AgNCO [Cmcm] (at 8 GPa) was studied in HSE06+D3, where its volume equals 12 Å³/atom.
Within GGA-PBEsol, Ba2Zn2GeSn [P-6m2] (-1.5% uniaxial strain along [0001]) is found to have a volume of 28 Å³/atom.
elemental nitrogen [P2_1] was studied in r2SCAN+D3(BJ), where its volume equals 19 Å³/atom.
stannic selenide [R-3m] was studied in DFT-LDA, where its volume equals 25 Å³/atom. Experiment gives SnSe2 (P-3m1) a volume of 25.64 Å³/atom (diffraction).
Within CHGNet 0.3.0 (machine-learned potential), Au2InGa2 [P6_3/mmc] is found to have a volume of 21 Å³/atom.
orthorhombic palladium monosilicide (at 3 GPa) was studied in PET-MAD-S 1.6 (machine-learned potential), where its volume equals 14 Å³/atom. Experimentally, PdSi (Pnma) at ambient pressure has a volume of 14.51 Å³/atom (diffraction).
Within GGA-PBEsol, Hg2PoTe [P4/mmm] is found to have a volume of 28 Å³/atom.
Within GGA-PBEsol, Mg2SnSiN4 [I-4] is found to have a volume of 12 Å³/atom.
LuMoN3 [Ama2] was studied in PET-OMAD-S (machine-learned potential), where its volume equals 14 Å³/atom.
Within r2SCAN+rVV10, TiSnVS6 [P-31c] is found to have a volume of 20 Å³/atom.
Ag2Li2TiS4 [I-42m] (-1% uniaxial strain along [001]) was studied in PET-OMat-S (machine-learned potential), where its volume equals 21 Å³/atom.
MgHg2ZnTe4 [Pmm2] (-3% uniaxial strain along [001]) was studied in PET-OMat-S (machine-learned potential), where its volume equals 34 Å³/atom.
Within r²SCAN, Y4SeTe5 [C2/m] (+2.4% biaxial strain in the (010) plane) is found to have a volume of 35 Å³/atom.
elemental silicon [C2/m] was studied in PET-OMat-S (machine-learned potential), where its volume equals 22 Å³/atom. Experiment gives Si (Fd-3m) a volume of 20.02 Å³/atom (300 K, diffraction).
Within GGA-PBEsol, Fe8GaN4 [I4/m] is found to have a volume of 9 Å³/atom.
A15 V3Co (+1% biaxial strain in the (110) plane) was studied in GGA-PBEsol, where its volume equals 12 Å³/atom.
Al3B5P5As3 [P3m1] was studied in PET-OMAD-S (machine-learned potential), where its volume equals 15 Å³/atom.
Within rev-vdW-DF2, bismuthyl fluoride [P3m1] is found to have a volume of 17 Å³/atom. Measurements on BiOF (P4/nmm) find a volume of 14.66 Å³/atom (diffraction).
Within HSE, Mg3Zn3S2Se4 [P3m1] is found to have a volume of 23 Å³/atom.
Within vdW-DF-C09, C6H9BF3NO [P2_1/c] is found to have a volume of 8 Å³/atom. As measured, it has a volume of 9.22 Å³/atom (98 K, diffraction).
PdNiSn2 [P4mm] (+3% biaxial strain in the (001) plane) was studied in GGA-PBEsol, where its volume equals 18 Å³/atom.
Nb7Ge [I4/mmm] was studied in GGA-PBEsol, where its volume equals 17 Å³/atom.
Mo4Ir2PtAg [Pmm2] (+1.5% biaxial strain in the (001) plane) was studied in GGA-PBEsol, where its volume equals 15 Å³/atom.
Within MACE-MPA-0 (machine-learned potential), Co5Si [Cmmm] is found to have a volume of 11 Å³/atom.
Within MACE-MPA-0 (machine-learned potential), CdZrSi2O7 [C2] (-1.5% uniaxial strain along [100]) is found to have a volume of 13 Å³/atom.
MnIr3Al2 [P4/mmm] was studied in GGA-PBEsol (remark: not the ground state), where its volume equals 13 Å³/atom.
Ga2As2Se3Te3 [P2/m] (-0.5% uniaxial strain along [010]) was studied in r²SCAN, where its volume equals 26 Å³/atom.
potassium lutetium sulfide [P6_3/mmc] was studied in HSE, where its volume equals 25 Å³/atom. In experiments on KLuS2 (R-3m), the volume is 24.61 Å³/atom (301 K, diffraction).
Within GGA-PBEsol, Co2RuNiCu3 [Amm2] is found to have a volume of 11 Å³/atom.
Ga3AlAs3Sb [R3m] was studied in GFN1-xTB (tight binding), where its volume equals 25 Å³/atom.
Nb2MoAl [Fm-3m] was studied in SOGGA11, where its volume equals 17 Å³/atom.
NiAl2S4 [C2/m] was studied in HISS, where its volume equals 17 Å³/atom.